Compound & Space group & System & Method & Result & experiment \\
\hline
B3 BeTe & - & - & revPBE+D3 & enthalpy of formation -0.24 eV/atom & - \\
NaCl-type CsF & - & at the r2SCAN geometry & r2SCAN with independent particles and r2SCAN's gap, at long wavelengths & refractive index (RI) 1.56; refractive index anisotropy (Δn) 0.000 & refractive index 1.478 (cubic, at 589 nm, 298 K) \\
hcp Re & P6_3/mmc & - & r2SCAN+rVV10 & c33 728 GPa; c44 161 GPa; c66 182 GPa & C33 682.7 GPa (single crystal, 298 K), C44 168.5 GPa (hcp, single crystal, lowest temperature with data), C66 171.4 GPa (hexagonal, single crystal, 298 K) \\
cristobalite-type BPO4 & - & - & revPBE & lattice parameter a 4.486 Å; c-axis lattice parameter 6.743 Å & a = 4.338, c = 6.651 Å (tetragonal, hydrothermally grown) \\
ZrGeO4 & I41/a & - & rVV10 & enthalpy of formation -2.71 eV/atom & - \\
Fe2TiO4 & Imma & - & HSE06 & calculated smallest direct band-gap energy E_g,dir 1.44 eV & Fe2TiO4 (Fd-3m): band gap 2.12 eV \\
CaTiSiO5 & C2/c & - & LAK & enthalpy of formation -3.34 eV/atom & CaTiSiO5 (sphene): formation enthalpy -2596.6 kJ/mol (298.15 K) \\
1T-TiS2 & P-3m1 & - & r2SCAN & enthalpy of formation -1.50 eV/atom & formation enthalpy -97.3 kcal/mol (α, 298 K) \\
beta-Ga2O3 & C2/m & - & vdW-DF3-opt2 & c33 316 GPa; c44 49.8 GPa; c66 90.1 GPa & - \\
cubic BaZrO3 & Pm-3m & - & vdW-DF2 & incompressibility 141 GPa & - \\
VMoO5 & P4/n & - & vdW-DF3-opt2 & lattice parameter a 6.595 Å; c-axis lattice parameter 4.297 Å & a = 6.608, c = 4.265 Å (diffraction) \\
CdMoTeO6 & P-42_1m & after r2SCAN+rVV10 structural relaxation & HSE06 with spin-orbit coupling & calculated VBM–CBM gap 4.28 eV & band gap 3.59 eV (tetragonal) \\